{"formula": "WMo₂Al₈ intermetallic", "sg": "#12", "case": "(100) surface, d_slab = 4.5 Å", "xc": "HSE06", "computed band-gap energy [eV]": 0.00}
{"formula": "LaIrGe", "sg": "P213", "case": "(001) surface, 12.9 Å film", "xc": "r2SCAN+D3(BJ)-ATM", "computed band-gap energy [eV]": 0.00, "measured": "bulk LaIrGe (tI12 (LaPtSi), I41md): band gap 0 eV (a metal, no gap)"}
{"formula": "ZrTeSe₄", "sg": "#12", "xc": "rVV10", "atomic volume [Å³ per atom]": 27.5}
{"formula": "Au2GaSn2", "sg": "Cmc21", "xc": "r2SCAN+SOC", "computed band-gap energy [eV]": 0.00}
{"formula": "YPdNiIn intermetallic", "sg": "#216", "xc": "r2SCAN", "computed band-gap energy [eV]": 0.00}
{"formula": "Sr2SnO4", "sg": "P42/ncm", "case": "As substituting for O (site 3 of 3), 1 in 16", "xc": "BLYP+D3(BJ)", "computed max. energy gap near EF [eV]": 1.564, "computed HOMO-LUMO energy gap ΔEHL [eV]": 0.000, "measured": "undoped Sr2SnO4 (Cmce): optical gap 4.6 eV (roughly, at an unstated temperature, by optical absorption)"}
{"formula": "Hf₄C₂SbAs", "sg": "#187", "case": "Zr(Hf) defect (site 1 of 2), 1-in-16 replacement", "xc": "r2SCAN+SOC", "D(E) averaged from about 0.4 eV below to about 0.4 eV above EF [states/eV per atom]": 0.420}
{"formula": "ZnAl intermetallic", "sg": "#129", "xc": "optB88-vdW", "remark": "doubtful", "D(E) averaged from about 0.4 eV below to about 0.4 eV above EF [states/eV per atom]": 0.337}
{"formula": "magnesium orthostannate (Mg₂SnO₄)", "sg": "#36", "xc": "r2SCAN", "formation energy [eV/atom]": -2.46}
{"formula": "ScAuSnS2Se", "sg": "Cmcm", "case": "(010) surface, 21.0 Å film", "xc": "vdW-DF2", "remark": "doubtful: it includes the strain energy of another functional's geometry", "γ_surf [J m⁻²]": 0.26}
{"formula": "Cr3C2", "sg": "Cmcm", "case": "(110) surface, 10.7 Å film", "xc": "HSE06", "remark": "doubtful: it includes the strain energy of another functional's geometry", "γ_surf [J m⁻²]": 3.01}
{"formula": "HfAgZn intermetallic", "case": "slab cut parallel to the (100) plane, slab thickness of about 8 Å, surface indexed in the ordered cell", "xc": "vdW-DF2", "E_vac − EF [eV]": 4.24}